First-principles data

Cu3AlTe4 in #215
functional: r2SCAN meta-GGA
unit-cell edge length a: 5.829 angstrom

vysotskite (palladium monosulfide) in #84
functional: r2SCAN meta-GGA
unit-cell edge length a: 6.474 angstrom
c-axis lattice parameter: 6.636 angstrom
experiment: a = 6.429, c = 6.611 Å (tetragonal, single crystal, X-ray diffraction)

Ca2Au4AgAl3 in #21, In at the Au position (site 2 of 3), substitution level 1/12
functional: r2SCAN meta-GGA
unit-cell edge length a: 6.232 angstrom
b-axis lattice constant: 6.127 angstrom
c-axis lattice parameter: 10.91 angstrom
average bond length at the dopant site (4 nearest neighbors): 2.745 angstrom
volume change per atom: 1.117 %

Ag8In2Sn in C2/m
functional: r2SCAN meta-GGA
unit-cell edge length a: 15.15 angstrom
b-axis lattice constant: 4.229 angstrom
c-axis lattice parameter: 6.668 angstrom
D_calc: 9.776 g/cm3
average nearest-neighbor distance: 2.920 angstrom
angle between the a and c axes of the conventional cell: 105.7 deg

In4Ga4Se5Te3 in #6, As at the Te position (site 3 of 3), substitution level 1/6
functional: r2SCAN+D3(BJ)
unit-cell edge length a: 6.964 angstrom
b-axis lattice constant: 4.018 angstrom
c-axis lattice parameter: 16.39 angstrom
average bond length at the dopant site (3 nearest neighbors): 2.530 angstrom
volume change per atom: -2.541 %

CuNiZn2Ge in #10
functional: r2SCAN meta-GGA
unit-cell edge length a: 5.048 angstrom
b-axis lattice constant: 3.990 angstrom
c-axis lattice parameter: 6.893 angstrom
D_calc: 7.791 g/cm3
average nearest-neighbor distance: 2.425 angstrom
angle between the a and c axes of the conventional cell: 90.22 deg

beta-Nb2C in P-31m, Sc substituting for Nb, 1 in 18
functional: r2SCAN meta-GGA
unit-cell edge length a: 5.436 angstrom
c-axis lattice parameter: 4.970 angstrom
average bond length at the dopant site (3 nearest neighbors): 2.257 angstrom
volume change per atom: 0.750 %

scandium monogermanide (ScGe) in #63, As at the Ge position, dopant: As, 7.14%
functional: r2SCAN meta-GGA
unit-cell edge length a: 3.979 angstrom
b-axis lattice constant: 10.11 angstrom
c-axis lattice parameter: 3.792 angstrom
average bond length at the dopant site (9 nearest neighbors): 2.825 angstrom
volume change per atom: 0.049 %

USeO5 in #11, P at the O position (site 1 of 3), substitution level 1/20
functional: rVV10
unit-cell edge length a: 4.373 angstrom
b-axis lattice constant: 9.654 angstrom
c-axis lattice parameter: 5.415 angstrom
mean dopant–nearest-neighbour distance: 2.241 angstrom
volume change per atom: 5.168 %

Sr3InO in #221
functional: r2SCAN meta-GGA
unit-cell edge length a: 5.201 angstrom

MnCo2Ni4 in #8
functional: r2SCAN meta-GGA
unit-cell edge length a: 4.345 angstrom
b-axis lattice constant: 2.511 angstrom
c-axis lattice parameter: 14.25 angstrom
D_calc: 8.751 g/cm3
average nearest-neighbor distance: 2.481 angstrom
average distance from Mn to its 12 nearest neighbors: 2.512 angstrom

Ga6AlP2As5 in Cm, Sb substituting for P (next to 1 Al and 3 Ga), 1 in 6
functional: r2SCAN meta-GGA
unit-cell edge length a: 17.38 angstrom
b-axis lattice constant: 3.988 angstrom
c-axis lattice parameter: 9.767 angstrom
average bond length at the dopant site (4 nearest neighbors): 2.593 angstrom
volume change per atom: 1.751 %

KNa2ScBr6 in #146, Ti at the Sc position, substitution level 1/4
functional: HSE06 hybrid DFT
unit-cell edge length a: 7.438 angstrom
c-axis lattice parameter: 20.22 angstrom
average bond length at the dopant site (6 nearest neighbors): 2.609 angstrom
volume change per atom: -0.498 %

In6Ga2TeSe7, Cd at the In position (site 3 of 6) in a sheet, substitution level 1/12
functional: r2SCAN meta-GGA
unit-cell edge length a: 4.030 angstrom
b-axis lattice constant: 13.97 angstrom
z_max − z_min of the atomic positions: 5.415 angstrom
average bond length at the dopant site (4 nearest neighbors): 2.727 angstrom
ΔA_atom/A_atom: 1.076 %

SmNi2Si2 in #139
functional: DFT (PBEsol)
unit-cell edge length a: 3.966 angstrom
c-axis lattice parameter: 9.601 angstrom
experiment: a = 3.997, c = 9.577 Å (diffraction)

CdHgZnTe3 in P3m1
functional: r2SCAN meta-GGA
unit-cell edge length a: 4.531 angstrom
c-axis lattice parameter: 11.16 angstrom
D_calc: 6.372 g/cm3
average nearest-neighbor distance: 2.747 angstrom
minimum interatomic distance: 2.649 angstrom

Ca6AgGa5 in #65
functional: DFT (PBEsol)
unit-cell edge length a: 5.106 angstrom
b-axis lattice constant: 15.33 angstrom
c-axis lattice parameter: 7.253 angstrom
D_calc: 4.076 g/cm3
average nearest-neighbor distance: 3.123 angstrom
minimum interatomic distance: 3.117 angstrom

Fe5Al6 in C2/m, Cr substituting for Fe (8-fold site), 1 in 15
functional: DFT (PBEsol)
unit-cell edge length a: 7.041 angstrom
b-axis lattice constant: 11.95 angstrom
c-axis lattice parameter: 4.008 angstrom
average bond length at the dopant site (8 nearest neighbors): 2.545 angstrom
volume change per atom: 0.619 %

In2Al3PAs4 in #1
functional: DFT (PBEsol)
unit-cell edge length a: 4.089 angstrom
b-axis lattice constant: 5.784 angstrom
c-axis lattice parameter: 10.83 angstrom

ScMoC2 in #194
functional: r2SCAN meta-GGA
unit-cell edge length a: 3.124 angstrom
c-axis lattice parameter: 10.49 angstrom
D_calc: 6.181 g/cm3
average nearest-neighbor distance: 2.201 angstrom
minimum interatomic distance: 2.171 angstrom

NiCu2Al in #139
functional: r2SCAN meta-GGA
unit-cell edge length a: 3.516 angstrom
c-axis lattice parameter: 7.537 angstrom

Au3Bi5Sb in #157
functional: DFT (PBEsol)
unit-cell edge length a: 6.773 angstrom
c-axis lattice parameter: 5.902 angstrom
D_calc: 12.45 g/cm3
average nearest-neighbor distance: 2.865 angstrom
minimum interatomic distance: 2.789 angstrom

Cu2TiTe3, two-dimensional (2D) nanosheet
functional: r2SCAN meta-GGA
unit-cell edge length a: 3.874 angstrom
b-axis lattice constant: 11.21 angstrom
z_max − z_min of the atomic positions: 3.703 angstrom

Co3PtAl4 in #123, Si at the Al position, substitution level 1/16
functional: r2SCAN meta-GGA
unit-cell edge length a: 3.949 angstrom
c-axis lattice parameter: 6.170 angstrom
average bond length at the dopant site (13 nearest neighbors): 2.597 angstrom
volume change per atom: -0.448 %

Ba4PBiO in I4mm, Se substituting for Bi, 1 in 5
functional: r2SCAN meta-GGA
unit-cell edge length a: 5.158 angstrom
c-axis lattice parameter: 18.21 angstrom
average bond length at the dopant site (9 nearest neighbors): 3.698 angstrom
volume change per atom: -1.667 %

Pt3Ni4Ge4 in P3m1
functional: r2SCAN meta-GGA
unit-cell edge length a: 3.960 angstrom
c-axis lattice parameter: 11.46 angstrom

SnGe3Se8 in #5, I at the Se position (site 4 of 4), substitution level 1/24
functional: r2SCAN meta-GGA
unit-cell edge length a: 8.490 angstrom
b-axis lattice constant: 9.712 angstrom
c-axis lattice parameter: 8.746 angstrom
average bond length at the dopant site (2 nearest neighbors): 2.859 angstrom
volume change per atom: 2.360 %

Ba2SbTe5 in #107, As at the Sb position, substitution level 1/4
functional: r2SCAN meta-GGA
unit-cell edge length a: 8.302 angstrom
c-axis lattice parameter: 8.823 angstrom
average bond length at the dopant site (5 nearest neighbors): 2.882 angstrom
volume change per atom: -1.175 %

CoNi2Sn4 in C2/m
functional: r2SCAN meta-GGA
unit-cell edge length a: 12.21 angstrom
b-axis lattice constant: 4.014 angstrom
c-axis lattice parameter: 5.217 angstrom
D_calc: 8.762 g/cm3
average nearest-neighbor distance: 2.561 angstrom
angle between the a and c axes of the conventional cell: 105.1 deg

Ti2ZnN in #194, P at the N position, substitution level 1/8
functional: r2SCAN meta-GGA
unit-cell edge length a: 3.050 angstrom
c-axis lattice parameter: 13.38 angstrom
average bond length at the dopant site (6 nearest neighbors): 2.260 angstrom
volume change per atom: 3.625 %

ZrIrSi, thin (100)-oriented layer, around 13 Å in thickness
functional: DFT (PBEsol)
unit-cell edge length a: 3.941 angstrom
b-axis lattice constant: 7.367 angstrom
average nearest-neighbor distance: 2.516 angstrom
z_max − z_min of the atomic positions: 12.72 angstrom

BaMg2AgIn in Fmm2
functional: DFT (PBEsol)
unit-cell edge length a: 6.595 angstrom
b-axis lattice constant: 6.621 angstrom
c-axis lattice parameter: 12.56 angstrom
D_calc: 4.949 g/cm3
average nearest-neighbor distance: 2.982 angstrom
average distance from Ag to its 5 nearest neighbors: 2.838 angstrom